Computed values

Calculations on Na3Cu4O8 (P-1) with DFT (r2SCAN) yield a density of 4.24 g/cm³, an energy above competing phases of 70 meV/atom, a cohesive energy of 3.73 eV/atom and a states at Fermi level of 0.34 per eV per atom.
Calculations on rhombohedral MnScTi2O6 (R3) with DFT (r2SCAN) (remark: the magnetic order is undecided) yield a largest atomic moment of 4.07 μB, a magnetisation of 0.00 T and a lead of parallel spins over the best other order of -1 meV per magnetic atom.
With DFT (r2SCAN), we obtain for ScTiCN (P4/nmm) a density of 4.58 g/cm³, an energy above competing phases of 61 meV/atom, a cohesive energy of 6.80 eV/atom and a states at Fermi level of 0.10 per eV per atom.
With DFT (r2SCAN), we obtain for cubic SnS (P2_13) a shear modulus of 9 GPa and a Young's modulus of 23 GPa. In experiments on SnS (Pnma), the shear modulus is 23.11 GPa (polycrystal, 97% dense, ultrasonic speeds) and the Young's modulus is 39.6 GPa (ultrasonic pulse echo).